First-principles data

With PET-OMAD-S (machine-learned potential), we obtain for MgScPtRh (F-43m) an atomic volume of 16 A^3/atom.
Calculations on fergusonite NbLuO4 with SevenNet-l3i5+D3(BJ) (machine-learned potential) yield an atomic volume of 12 A^3/atom.
Calculations on Au2AgBi3In2 (C222) with HSE06 yield an atomic volume of 24 A^3/atom.
With PET-OMAD-S (machine-learned potential), we obtain for BiPtS (P2_13, #198) an atomic volume of 21 A^3/atom.
With r2SCAN+D3(BJ), we obtain for Mo3SSe4Te (Cm, #8) (-3.6% biaxial strain in the (100) plane) an atomic volume of 20 A^3/atom.
With r2SCAN-L, we obtain for NbSi (Pnma, #62) an atomic volume of 15 A^3/atom.
Calculations on Cd2SSe (Cm) with PET-OMat-S (machine-learned potential) yield an atomic volume of 28 A^3/atom.
Calculations on ordered Ta0.5Nb0.5N (Pmm2, #25) with PBEsol yield an atomic volume of 11 A^3/atom.
With PBEsol, we obtain for Ni3CoFe (Cm, #8) an atomic volume of 11 A^3/atom.
With HSE06, we obtain for ordered YTe0.5Se0.5 (P4mm, #99) an atomic volume of 27 A^3/atom.
With SOGGA, we obtain for CuIn3Sb2Te2 (P-4m2) an atomic volume of 32 A^3/atom.
Calculations on Au5Nb (Cmmm, #65) with r2SCAN+rVV10 yield an atomic volume of 17 A^3/atom.
With rVV10, we obtain for Li2H6PtO6 (P-3) (-0.75% biaxial strain in the (0001) plane) an atomic volume of 8 A^3/atom.
Calculations on 2H-InAs with PBEsol yield an atomic volume of 28 A^3/atom. Experiment gives InAs (F-43m) a volume of 27.79 Å³/atom (diffraction).
With r2SCAN, we obtain for ZrRb2F6 (Fm-3m, #225) an atomic volume of 19 A^3/atom. When ZrRb2F6 (P-3m1) is measured, the volume is 17.60 Å³/atom (diffraction).
Calculations on W2TaN3 (Cm, #8) with r2SCAN yield an atomic volume of 10 A^3/atom.